First-principles data

According to DFT (PBEsol), tetragonal Zn2PdTi in No. 123 (biaxial ε∥ = -0.8%, (100) plane) has a near-Fermi-level density of states (DOS, window half-width ≈ 0.2 eV) of 0.813 states/eV per atom, an average vF of 3.421 10⁵ m/s, a ΔE vs. the undeformed cell of 0.522 meV/atom and an average in-plane stress (tensile positive) of -0.503 GPa. According to rev-vdW-DF2, orthorhombic SnGeSe2 in No. 36 ((100)-plane biaxial strain: +2.4%, cell clamped out of plane) has an average nearest-neighbor distance ⟨dNN⟩ of 2.682 Å, a shortest Se–neighbor distance in the first coordination shell of 2.607 Å and a longest center-to-vertex distance in the Se coordination polyhedron of 3.492 Å. At the DFT (r2SCAN) level, rhombohedral Zn4SnO5 in No. 160 shows a theoretical bandgap energy of 0.00 eV. According to HSE06@PBE, trigonal Zn5MgO6 in No. 156 has a theoretical Eg^dir of 2.698 eV. At the MACE-MPA-0 (machine-learned potential) level, HfZrN2O in Cm (+1.5% biaxial strain in the (010) plane) shows a ΔE vs. the undeformed cell of 6.129 meV/atom and an average in-plane stress (tensile positive) of 5.270 GPa. At the r²SCAN+rVV10 level, Ge2Ti2Te5 in P-3m1 (remark: doubtful: it includes the strain energy of another functional's geometry) shows a ΔHf of -0.36 eV per atom. According to MACE-MPA-0 (machine-learned potential), NiSi in F-43m has a total-energy difference E − E_Pnma of 782.8 meV/atom. According to PW91, trigonal SiGe in No. 156 (+0.75% uniaxial strain parallel to [0001]) has a ΔE vs. the undeformed cell of 0.663 meV/atom and an applied uniaxial stress (σ > 0 for tension) of 1.276 GPa. At the DFT (PBEsol) level, tetragonal Pr2CuO4 (praseodymium cuprate) in No. 139 (shear strain of +3.6% between the [100] and [001] directions) shows a net magnetization of 0.50 μ_B/atom. According to DFT (PBE), rhombohedral Zn3BeS3Se in No. 160 (remark: doubtful: it includes the strain energy of another functional's geometry) has a ΔHf of -0.79 eV per atom. At the vdW-DF-C09 level, rhombohedral YCl (yttrium monochloride) in No. 166 shows a near-Fermi-level density of states (DOS, window half-width ≈ 0.2 eV) of 1.545 states/eV per atom and an average vF of 0.872 10⁵ m/s. At the DFT (PBE) level, monoclinic AlSc5N6 in No. 12 (biaxial ε∥ = -0.5%, (001) plane) (remark: doubtful: the gap is so narrow that the bands may be crossed or inverted) shows a theoretical bandgap energy of 0.12 eV. According to DFT (PBEsol), L12 CuAu3 has an average vF of 8.964 10⁵ m/s, a Voigt–Reuss–Hill shear modulus of 36.23 GPa, an E_VRH of 101.5 GPa, a stiffness matrix element C11 of 200.6 GPa, a stiffness matrix element C12 of 155.9 GPa and a stiffness matrix element C44 of 50.15 GPa. At the DFT (PBE) level, Ta2Zr3Al in R32 shows a theoretical bandgap energy of 0.00 eV. At the rev-vdW-DF2 level, L12 Pd3Ni (remark: doubtful) shows a net magnetization of 0.33 μ_B/atom. According to DFT (PBE), GeTiO4 in Cmmm (remark: without LO-TO splitting) has a maximum zone-center phonon frequency (no LO-TO splitting) of 772 cm-1. According to rev-vdW-DF2, trigonal TiPbCSe in No. 156 has a crystal density of 6.935 g/cc, an average nearest-neighbor distance ⟨dNN⟩ of 2.235 Å, a unit cell dimension a of 3.319 Å, a unit-cell parameter c of 8.685 Å and a mean bond length between the Ti site and its 3 nearest neighbours of 2.001 Å. At the DFT-LDA level, a sheet of WMoS4 (-1.5% uniaxial strain in its plane, at right angles to a shortest lattice vector) shows an electron affinity χ of 4.34 eV. At the DFT (r2SCAN) level, γ-copper(I) bromide (initial structure: zinc blende) shows a theoretical bandgap energy of 1.00 eV. Measurements on it find a band gap of 3.08 eV (cubic (Td), single crystal, direct). At the PET-OMat-S (machine-learned potential) level, rhombohedral CuAl in No. 166 (remark: without LO-TO splitting) shows a maximum zone-center phonon frequency (no LO-TO splitting) of 294 cm-1. According to DFT (PBEsol), trigonal Nb2HfN3 in No. 164 has a crystal density of 10.44 g/cc, an average nearest-neighbor distance ⟨dNN⟩ of 2.206 Å, a unit cell dimension a of 3.113 Å, a unit-cell parameter c of 7.702 Å and a mean bond length between the Nb site and its 6 nearest neighbours of 2.208 Å. According to DFT (PBEsol), Ba3ZrTi2O9 in P4/mmm (-3.6% biaxial strain in the (001) plane) has a theoretical bandgap energy of 1.87 eV. At the DFT (PBE) level, rhombohedral Nb4ZrC2N3 in No. 160 shows an average volume per atom of 11.4 A^3/atom. At the SevenNet-l3i5 (machine-learned potential) level, MgCdS2O8 in Amm2 shows a lowest optical-branch frequency at the BZ center (negative for an imaginary mode) of 47.63 cm-1. At the DFT (PBE) level, tetragonal LaAlO3 (LAO) in No. 140 shows a me* of 0.60 m_0. According to DFT (PBE), tetragonal MoTaN in No. 129 has a unit cell dimension a of 3.094 Å, a unit-cell parameter c of 7.842 Å, a crystal density of 12.87 g/cc, an average nearest-neighbor distance ⟨dNN⟩ of 2.194 Å, a shortest N–neighbor distance in the first coordination shell of 2.185 Å and a longest center-to-vertex distance in the N coordination polyhedron of 2.271 Å. As measured, it has a = 3.081, c = 7.8 Å (diffraction). At the DFT (PBEsol) level, trigonal PtNi3SeTe3 in No. 156 (remark: doubtful) shows a near-Fermi-level density of states (DOS, window half-width ≈ 0.2 eV) of 0.543 states/eV per atom. At the MACE-MPA-0 (machine-learned potential) level, monoclinic NiCoFe2B4 in No. 6 (biaxial ε∥ = +1%, (010) plane) shows an average volume per atom of 7.9 A^3/atom. According to PET-OMAD-S+D3(BJ) (machine-learned potential), trigonal ZrHf3S3Se5 in No. 156 ((0001)-plane biaxial strain: +3.6%, cell clamped out of plane) has a ΔE vs. the undeformed cell of 24.32 meV/atom and an average in-plane stress (tensile positive) of 4.685 GPa. According to DFT-LDA, AlBSb2 in Pmma (remark: doubtful: it relaxed to a cell whose proportions differ from the given one's by over 8%) has a ΔHf of 0.72 eV per atom. At the BLYP level, GaInAsN in Pmm2 shows a near-Fermi-level density of states (DOS, window half-width ≈ 0.2 eV) of 0.241 states/eV per atom and an average vF of 5.113 10⁵ m/s. At the MACE-MPA-0 (machine-learned potential) level, CuAu-ordered Ga2PAs in No. 115 shows an average volume per atom of 22.2 A^3/atom.